Computed values

As measured, unstrained ZnO (P63mc) has a highest zone-centre phonon of 551.7 cm⁻¹ (single crystal, 10 K, inelastic neutron scattering). Calculations on rock-salt ZnO (space group Fm-3m) (-1.5% uniaxial strain along [111], other dimensions held) with r2SCAN (remark: without LO-TO splitting) yield a maximum zone-center phonon frequency (no LO-TO splitting) of 257 cm-1.
Calculations on Cd2HgZn3S6 (space group P3m1) with PBEsol (remark: without LO-TO splitting) yield a maximum zone-center phonon frequency (no LO-TO splitting) of 336 cm-1.
Calculations on NbPtIr4 (space group F-43m) with PBEsol (remark: without LO-TO splitting) yield a maximum zone-center phonon frequency (no LO-TO splitting) of 312 cm-1.
With r2SCAN, we obtain for Ba2Au2Sn (space group Immm) (+3% equibiaxial strain in (100), other strain components zero) (remark: without LO-TO splitting) a maximum zone-center phonon frequency (no LO-TO splitting) of 90 cm-1.
Calculations on V3Ir5 (space group Amm2) with PBEsol (remark: without LO-TO splitting) yield a maximum zone-center phonon frequency (no LO-TO splitting) of 287 cm-1.
Calculations on WAu (space group Cmme) with r2SCAN (remark: without LO-TO splitting) yield a maximum zone-center phonon frequency (no LO-TO splitting) of 183 cm-1.
With r2SCAN, we obtain for Nb5Ni (space group Cmmm) (+2% equibiaxial strain in (001), other strain components zero) (remark: without LO-TO splitting) a maximum zone-center phonon frequency (no LO-TO splitting) of 234 cm-1.
Calculations on Hf2Sn3S10 (space group P-3m1) with MACE-MPA-0+D3(BJ) (machine-learned potential) (remark: without LO-TO splitting) yield a maximum zone-center phonon frequency (no LO-TO splitting) of 351 cm-1.
With PBEsol, we obtain for NbSi4C2Ge3 (space group Imm2) (remark: without LO-TO splitting) a maximum zone-center phonon frequency (no LO-TO splitting) of 781 cm-1.
With HSE06, we obtain for AgZn2GaSe4 (space group I-42m) (uniaxially strained by +1.2% along [110]) (remark: without LO-TO splitting) a maximum zone-center phonon frequency (no LO-TO splitting) of 249 cm-1.
Experiment gives Si (diamond cubic, Fd-3m) a highest zone-centre phonon of 520 cm⁻¹ (single crystal, micro-Raman). With modified Tersoff (force field), we obtain for BC8 Si (remark: without LO-TO splitting) a maximum zone-center phonon frequency (no LO-TO splitting) of 514 cm-1.
With MACE-MPA-0 (machine-learned potential), we obtain for La2Co2SnSi (space group P4mm) (remark: without LO-TO splitting) a maximum zone-center phonon frequency (no LO-TO splitting) of 274 cm-1.